First-principles data

PBEsol gives triclinic KAuS2O8 (#2) a mean atomic volume of 14 Å³ per atom. Experiment gives KAuS2O8 (C2/c) a volume of 13.87 Å³/atom (diffraction). PBEsol predicts that MgSn2As2 (Cmc21) (+2% uniaxial strain along [100]) has a mean atomic volume of 24 Å³ per atom. PET-OMAD-S (machine-learned potential) predicts that orthorhombic La4Au3Li (#25) (remark: doubtful: it relaxed to a cell whose proportions differ from the given one's by over 8%) has a mean atomic volume of 27 Å³ per atom. PBEsol gives cubic CuMn2Se4 (#227) (spins parallel) a mean atomic volume of 18 Å³ per atom.